Computed values

compound & symmetry & system & method & V/N [Å3/atom] & experiment \\
\hline
calcite LuBO3 & R-3c & - & PET-OMAD-S (machine-learned potential) & 12 & volume 11.31 Å³/atom (diffraction) \\
B3 zinc oxide & - & (001) in-plane biaxial strain of -1% & r2SCAN & 12 & unstrained ZnO (P63mc): volume 11.90 Å³/atom (293 K, diffraction) \\